Hf<sub>2</sub>ZrO(001) surface (#9) / r²SCAN / surface energy 2.00 J/m²
HfSnO<sub>4</sub> (#65) / r²SCAN for the defects, against the other code's G0W0 band edges / p-type pinning level above the G0W0 valence band edge 1.10 eV / n-type doping limit below the G0W0 CBM -0.35 eV
ZnAlSbTe (#25) / HSE / calculated minimum direct band gap 1.54 eV
SrMg<sub>4</sub>Ag<sub>2</sub> (#136) / r²SCAN+rVV10 / E<sub>f</sub> -0.18 eV atom⁻¹
Sr<sub>24</sub>MnIr<sub>7</sub>O<sub>48</sub> (#2) / r²SCAN / compression modulus 99 GPa
CuMg<sub>2</sub>IrO<sub>6</sub> (#14) / r²SCAN / mean atomic volume 10.3 Å3/atom
sodalite-type Sr<sub>4</sub>Al<sub>6</sub>O<sub>12</sub>S / r²SCAN / mean atomic volume 17.3 Å3/atom
HfTiO<sub>4</sub> (#18) / HSE / calculated minimum direct band gap 4.34 eV
Pt<sub>9</sub>Ag<sub>17</sub>In (#160), no spin / r²SCAN / mean atomic volume 16.4 Å3/atom
Pd<sub>3</sub>Se(112) surface (#63) / RPBE / DFT (RPBE) adsorption energy for H* -0.14 eV / OOH adsorption energy (RPBE) 4.026 eV / relative adsorption energy E<sub>ad</sub>(H) − E<sub>ad</sub>(OOH) at the RPBE level -4.17 eV
PtGeSb (#61) / the study of doping limits (r²SCAN, against HSE06's band edges) / n-type dopability limit below the conduction-band minimum (CBM) -0.15 eV / Fermi-level limit for hole doping, measured upward from the top of the valence band -0.61 eV
Cu12OsO4(PO4)3 (Cm) / r²SCANh / E<sub>f</sub> -1.11 eV atom⁻¹
YZrBi(001) surface (#139) / GGA-PBEsol / surface energy 0.88 J/m²
spinel Sn3N4 (Fd-3m) / HSE06 with spin-orbit coupling where it matters, averaged at 300 K, over all directions / direction-averaged hole mass from HSE06 2.11 m0
Fe<sub>5</sub>Co<sub>3</sub> (#229) / r²SCAN / net spin moment 2.38 μ_B/atom
Al<sub>2</sub>Si<sub>2</sub>O<sub>7</sub> (#15) / r²SCAN / self-trapping energy of the electron polaron 0.02 eV / energy of the self-trapped electron level below the conduction band edge 3.08 eV
Zr<sub>3</sub>O (#155) / r²SCAN / E<sub>f</sub> -1.52 eV atom⁻¹
fluorite-type PtAl<sub>2</sub> (#225) / r²SCANh / mean atomic volume 17.1 Å3/atom; vs experiment: volume 17.20 Å³/atom (diffraction)
LuWN3 (R3c) / r²SCAN / net spin moment 0.00 μ_B/atom
PmAu5 (F-43m), (210) surface / r²SCAN / surface energy 1.00 J/m²
NbZn<sub>2</sub>Al(110) surface (#123) / r²SCAN / surface energy 2.12 J/m²
TaNb<sub>4</sub>C<sub>5</sub> (#71) / r²SCAN / D<sub>calc</sub> 9.06 g/cm3 / energy above the convex hull of competing phases 12 meV atom⁻¹ / E<sub>coh</sub> per atom 7.82 eV atom⁻¹ / N(E<sub>F</sub>) 0.35 per eV per atom
LaCu<sub>2</sub>O<sub>4</sub> (#15) / r²SCAN / shear modulus 52 GPa / Young's modulus 140 GPa
Sb<sub>2</sub>AsSe<sub>2</sub> (#12) / r²SCAN+D4 / barrier height for layer gliding 5.08 meV/Å²